crystal; symmetry; case; theory; theoretical energy band gap [eV]; experimental value
rhombohedral germanium telluride; -; +1.6% biaxial strain in the (0001) plane, other dimensions held; HSE06@PBE; 0.88; unstrained GeTe (R3m): optical gap 0.8 eV (crystalline, approximate absorption edge, probably Burstein-shifted above the true gap)
TlBiSe2; R-3m; on the lattice of TlBiS2; PBEsol; 0.00; -
CaBe2As2; P-3m1; -; PBEsol; 0.56; -
C; R-3m; at 1 GPa; HSE06; 0.00; C (diamond, Fd-3m) at ambient pressure: band gap 5.4 eV (298 K)
rock-salt PbTe; Fm-3m; -; LDA; 0.62; band gap 0.19 eV (rock salt, 4 K, earlier experiment)
2H-silicon carbide; -; -1% biaxial strain in the (10-10) plane; HSE06@PBE; 3.17; unstrained SiC (2H, P63mc): band gap 3.3 eV (298 K, indirect, approximate)
TiRhCuAl; P4mm; -; r²SCAN; 0.00; -
zinc blende aluminum arsenide; F-43m; +0.8% uniaxial strain along [001]; HSE06@PBE; 2.07; unstrained AlAs (F-43m): band gap 2.2 eV (298 K)